MgVPO2F8 (Cm) by HSE06+D3(BJ) → computed smallest direct gap 4.043 eV
ZrMoN2 (P312) by r2SCAN-L → formation energy -1.0 eV/atom
NbRuSi (P-6m2), on the lattice of NbRuGe by HSE → lowest optical phonon at the zone centre (negative if imaginary) 128.9 cm⁻¹
WNb2CN2 (Amm2) by GGA-PBEsol (remark: doubtful) → electron-phonon coupling constant λ 0.099, electrons' mean free path at 300 K 21.41 nm
MoIr7 (Fm-3m) by BEEF-vdW → Poisson's ratio (Hill average) 0.234, longitudinal speed of sound in a polycrystal 5.439 km/s, transverse speed of sound in a polycrystal 3.204 km/s, elastic Debye temperature 431.4 K
CuAl2AsS2 (I-4m2) by HSE → computed smallest direct gap 2.024 eV
CaSiO2S (P4mm) by r²SCAN → volume 13 Å³/atom
Al5N2As3 (Imm2) by PET-MAD-S 1.6 (machine-learned potential) → shear modulus (Hill average) 62.71 GPa, Young's modulus (Hill average) 156.9 GPa, Poisson's ratio (Hill average) 0.251, longitudinal speed of sound in a polycrystal 7.028 km/s, transverse speed of sound in a polycrystal 4.050 km/s, elastic Debye temperature 522.4 K
Mg2Y3In (P-3m1) by r2SCAN+SOC → formation energy -0.3 eV/atom
Mg2PtZn (Fm-3m) by HSE12s → density of states within about 0.2 eV of the Fermi level 0.252 states/eV per atom, mean Fermi velocity 12.98 10⁵ m/s
Pt7Ni (Fm-3m) by HSE → density of states within about 0.2 eV of the Fermi level 0.736 states/eV per atom, spin polarisation near the Fermi level -50.66 %, largest spin moment on one atom 1.294 μB
Th2NSbO (P3m1) by SevenNet-0 (machine-learned potential) (remark: without LO-TO splitting) → highest zone-center phonon frequency 445 cm-1
HfZr3Hg2 (P4mm) by optB88-vdW → formation energy -0.3 eV/atom
La2Rh6BC (Fm-3m) by MS1 → volume 15 Å³/atom
ZrTa2TiB4 (Pmm2) by GGA-PBEsol → formation energy -0.8 eV/atom
Y5InN6 (P2/m) by r²SCAN → volume 14 Å³/atom
Sn2Ge5C (Cmm2) by r²SCAN → lowest optical phonon at the zone centre (negative if imaginary) 68.87 cm⁻¹
BaSrScSbO6 (F-43m) by HSE → computed band gap 5.6 eV
RbO (Immm) by PET-OMAD-S (machine-learned potential) → volume 22 Å³/atom
CsIF (I4/mmm) by PET-MAD-S 1.6 (machine-learned potential) → volume 34 Å³/atom
SrRu2O6 (P-31m), -0.8% biaxial strain in the (10-10) plane by r2SCAN+rVV10 → computed band gap 0.0 eV; vs observed: unstrained SrRu2O6 (P-31m): band gap 0.4 eV (single crystal, 10 K, Ru L3 RIXS)
wurtzite ZnS (P63mc), +0.75% uniaxial strain along [1-100] by GGA-PBEsol (remark: without LO-TO splitting) → highest zone-center phonon frequency 336 cm-1; vs observed: unstrained ZnS (F-43m): highest zone-centre phonon 276.9 cm⁻¹ (inelastic neutron scattering at room temperature)
Nb5TaC3N3 (P3m1) by GGA-PBEsol → volume 11 Å³/atom
Na3TaSe3S (Cm) by HSE → computed smallest direct gap 3.487 eV